Simulation summary

WC-type NbN; GGA-PBEsol; lattice parameter along the a axis: 2.934 angstrom; c: 2.855 angstrom; theoretical density: 8.341 g/cm^3; nearest-neighbor distance averaged over all atoms: 2.215 angstrom; shortest N nearest-neighbour distance: 2.215 angstrom; maximum first-shell bond length around nitrogen: 2.215 angstrom; vs observed: a = 2.95, c = 2.772 Å (WC type, N-deficient, NbN0.80-NbN0.90); NbN (hexagonal): density = 8.43 g/cm³
naquite (FeSi); GGA-PBEsol; lattice parameter along the a axis: 4.406 angstrom; theoretical density: 6.518 g/cm^3; nearest-neighbor distance averaged over all atoms: 2.260 angstrom; shortest Fe nearest-neighbour distance: 2.260 angstrom; maximum first-shell bond length around iron: 2.702 angstrom; vs observed: a = 4.487 Å (single crystal, powder X-ray diffraction), density = 6.1 g/cm³
Sn2CGe (space group Pmn21), at 2 GPa; GGA-PBEsol; lattice parameter along the a axis: 3.849 angstrom; lattice parameter b: 7.943 angstrom; c: 5.456 angstrom; theoretical density: 6.412 g/cm^3; nearest-neighbor distance averaged over all atoms: 2.284 angstrom; shortest Ge nearest-neighbour distance: 2.558 angstrom
W3GeSi5 (space group #42), under 10 GPa; GGA-PBEsol; lattice parameter along the a axis: 4.489 angstrom; lattice parameter b: 13.47 angstrom; c: 7.783 angstrom; theoretical density: 10.79 g/cm^3; nearest-neighbor distance averaged over all atoms: 2.566 angstrom; shortest Ge nearest-neighbour distance: 2.591 angstrom
CuCrO2 (space group C2/m), at 5 GPa; GGA-PBEsol; lattice parameter along the a axis: 4.817 angstrom; lattice parameter b: 2.919 angstrom; c: 5.957 angstrom; theoretical density: 6.040 g/cm^3; nearest-neighbor distance averaged over all atoms: 1.861 angstrom; shortest Cu nearest-neighbour distance: 1.829 angstrom
Ta2VN3 (space group P-6), +0.8% uniaxial strain along [1-100]; GGA-PBEsol; lattice parameter along the a axis: 5.111 angstrom; c: 2.816 angstrom; theoretical density: 11.92 g/cm^3; nearest-neighbor distance averaged over all atoms: 2.047 angstrom; shortest Ta nearest-neighbour distance: 2.017 angstrom; maximum first-shell bond length around tantalum: 2.133 angstrom
Pb8S6SeTe (space group #166); GGA-PBE; lattice parameter along the a axis: 4.314 angstrom; c: 84.59 angstrom; theoretical density: 7.516 g/cm^3; nearest-neighbor distance averaged over all atoms: 3.032 angstrom; shortest S nearest-neighbour distance: 3.006 angstrom; maximum first-shell bond length around sulfur: 3.020 angstrom
Sn2Pb4C3Ge3 (space group P3m1); r²SCAN; lattice parameter along the a axis: 3.643 angstrom; c: 24.77 angstrom; theoretical density: 7.700 g/cm^3; nearest-neighbor distance averaged over all atoms: 2.503 angstrom
B2 RhAl; LDA; lattice parameter along the a axis: 2.957 angstrom; theoretical density: 8.345 g/cm^3; nearest-neighbor distance averaged over all atoms: 2.561 angstrom; vs observed: a = 2.99 Å (CsCl type), density = 8.1 g/cm³ (X-ray)
Hf2TiVN4 (space group Cmmm), +2% biaxial strain in the (001) plane; GGA-PBEsol; lattice parameter along the a axis: 6.275 angstrom; lattice parameter b: 8.869 angstrom; c: 3.046 angstrom; theoretical density: 10.03 g/cm^3; nearest-neighbor distance averaged over all atoms: 2.186 angstrom; shortest Hf nearest-neighbour distance: 2.187 angstrom
Sn2NF4Cl (space group #47); GGA-PBEsol; lattice parameter along the a axis: 4.011 angstrom; lattice parameter b: 4.754 angstrom; c: 8.470 angstrom; theoretical density: 3.731 g/cm^3; nearest-neighbor distance averaged over all atoms: 2.112 angstrom
BiSb3SeTe5 (space group #8); PBE+D3(BJ); lattice parameter along the a axis: 19.94 angstrom; lattice parameter b: 4.258 angstrom; c: 7.384 angstrom; theoretical density: 6.893 g/cm^3; nearest-neighbor distance averaged over all atoms: 2.974 angstrom; lattice parameter β (conventional cell): 97.08 °